GGA-PBEsol run on ordered Ge₂.₅Si₀.₅N₄ [No. 6], neutral Ge-site vacancy (V_{Ge}) (site 1 of 5), 28-atom cell finished: total spin moment per cell = 4 μB, highest spin moment of any atom = 0.635 μB
GGA-PBE run on Fe3Co [Cmmm] finished: total magnetic moment per atom = 2.3 μB/atom [measured: Fe0.75Co0.25 (alloy, Im-3m): saturation moment per atom = 2.45 μB (magnetization)]
PBE+D3(BJ) run on Janus SnSSe [No. 156], 2D sheet, 5 layers finished: calculated bandgap energy = 0.3 eV [measured: SnSSe (alloy, P-3m1): band gap = 1.59 eV (nanostructure, diffuse reflectance)]
r²SCAN run on ordered Hf₀.₅Ti₀.₅Si₂ (001) [No. 12], 6.4 Å film finished: calculated bandgap energy = 0.0 eV